DFT results

Formula  Space group  System  Method  Result  expt.
ordered Hg0.5Zn0.5O  P-4m2, #115  -  optB86b-vdW  average volume per atom 14.6 Å^3/atom  -
As1 P1 Se3  P3, #143  -  an independent-particle absorption spectrum (r2SCAN+rVV10, shifted to HSE06's gap)  photovoltaic efficiency limit for an absorber thickness of 50 nm 25.1 %; Δn(589 nm) 0.859; n at 589 nm 5.34; calculated blueshift of the optical absorption onset from the electronic band gap 0.06 eV  -
copper palladium tantalum telluride Cu3PdTaTe4  P-43m, #215  -  r2SCAN+rVV10  calculated lowest direct bandgap 1.34 eV  -
trinickel phosphide  R3, #146  -  PBEsol, from the Fermi surface  average plasma frequency ωp 2.28 eV  -
K2O2  Cmce  -  r2SCAN meta-GGA  net magnetic moment μ 0.00 μ_B/atom  -
B1 Bi1 Mg1 O4  Pnma, #62  -  HSE06 hybrid DFT  calculated band gap 4.01 eV  -
PdCl2  C2/c  temperature: 600, doping: 21  r2SCAN meta-GGA  electron transport effective mass at 600 K and a carrier density of 10²¹ cm⁻³ 1.28 m_e; complexity factor Nv*K* for n-type doping of 10²¹ carriers/cm³ at 600 K 2.7; doping-optimised n-type power factor along the most favourable axis at 600 K for a 10 fs scattering time 72.1 μW/(cm K²); conductivity effective mass m*c at 600 K for a hole concentration of 10²¹ cm⁻³ 3.60 m_e; Nv*K* (p = 10²¹ cm⁻³, T = 600 K) 1.3; p-type PF_max (best axis, 600 K, τ = 10 fs) 45.8 μW/(cm K²)  -
PdGa2Al3 intermetallic  I4cm, #108  -  r2SCAN meta-GGA  average volume per atom 16.8 Å^3/atom  -
Mo2BC  Cmcm  -  r2SCAN meta-GGA  net magnetic moment μ 0.00 μ_B/atom  -
Ge1 I4 Li2  Imma, #74  -  r2SCAN meta-GGA  ρ 4.24 g/cc; ΔE vs. competing phases 24 meV per atom; E_coh 2.63 eV per atom  -
SrCd2Sb2  P-3m1  -  r2SCAN+rVV10  ρ 6.11 g/cc; ΔE vs. competing phases -60 meV per atom; E_coh 2.68 eV per atom  -
Cu2BeSiS4  I-4  -  r2SCAN meta-GGA  ρ 3.67 g/cc; ΔE vs. competing phases -14 meV per atom; E_coh 4.25 eV per atom  -
B2 PdAl  Pm-3m, #221  -  r2SCAN+rVV10  formation energy per atom -0.89 eV per atom  PdAl (phase not stated): formation enthalpy = -185 kJ/mol
lithium silicide Li3Si2  I4_1/amd, #141  -  r2SCAN meta-GGA  net magnetic moment μ 0.00 μ_B/atom  -
niobium molybdenum carbide Nb2MoC3  P6_3/mmc, #194  -  r2SCAN meta-GGA  formation energy per atom -0.42 eV per atom  -
Ga2 Ge1 N4 Zn1  Pmn2_1, #31  -  r2SCAN+rVV10  ρ 6.14 g/cc; ΔE vs. competing phases -1 meV per atom; E_coh 4.43 eV per atom  -
Bi2 S2 Te1  R3m, #160  -  r2SCAN+D4  calculated band gap 1.01 eV  -
rubidium cadmium antimonide RbCdSb  P6_3/mmc, #194  -  HSE06 hybrid DFT  calculated lowest direct bandgap 0.67 eV  -
thallium aluminum oxide TlAlO2  I-42d, #122  -  r2SCAN meta-GGA  electron density-of-states effective mass 1.57 m_e; lightest principal electron mass 0.50 m_e; effective electron mass mn* in the direction of largest mass 1.02 m_e; energy of the next band above the CBM at the same k-point, relative to the CBM 1.39 eV; DOS effective mass md* for holes 4.74 m_e; lowest hole effective mass in any crystal direction 1.26 m_e  -
cubic lithium zinc antimonide  -  -  HSE06 hybrid DFT  calculated band gap 1.41 eV  -
La2NiIr3 intermetallic  R-3m, #166  -  DFT (PBE)  formation energy per atom -0.63 eV per atom  -
lithium magnesium technetium nitride LiMg2TcN4  I-42m, #121  -  r2SCAN meta-GGA  formation energy per atom -0.68 eV per atom  -
Br1 In1 Te1  Pnnm, #58  -  r2SCAN+rVV10  average volume per atom 34.3 Å^3/atom  Br1 In1 Te1 (P21/c): volume = 34.31 Å³/atom (diffraction)
sodium aluminum tantalum nitride NaAl2TaN4  R-3m, #166  -  r2SCAN meta-GGA  average volume per atom 11.4 Å^3/atom  -
Ac2RuZn intermetallic  Amm2, #38  -  anisotropic Eliashberg theory in r2SCAN  anisotropic Migdal–Eliashberg critical temperature Tc calculated with r²SCAN 3.6 K  -
RbHI2  I4/mcm  -  r2SCAN+rVV10  formation energy per atom -0.87 eV per atom  -
lithium cadmium arsenide LiCdAs  P4/nmm, #129  -  r2SCAN meta-GGA  ρ 5.13 g/cc; ΔE vs. competing phases 143 meV per atom; E_coh 2.29 eV per atom  -
Lu2S  R-3m  -  r2SCAN meta-GGA  ρ 9.10 g/cc; E_coh 5.21 eV per atom; DOS at EF 0.735 per eV per atom  -
Bi1 La1 O2 Te1  Cmcm, #63  -  r2SCAN meta-GGA  electronic contribution to the dielectric constant 8.25  -
lead(II) chloride  P4/nmm, #129  -  r2SCAN meta-GGA  formation energy per atom -1.33 eV per atom  PbCl2 (PbCl2 structure, Pnma): formation enthalpy = -359.6 kJ/mol, or -1.242 eV/atom
CsMoO2(AsO4)  Fddd  -  r2SCAN meta-GGA  average volume per atom 16.7 Å^3/atom  -
niobium vanadium oxide NbVO5  Cc, #9  -  G0W0 with spin-orbit coupling  calculated band gap 3.96 eV  -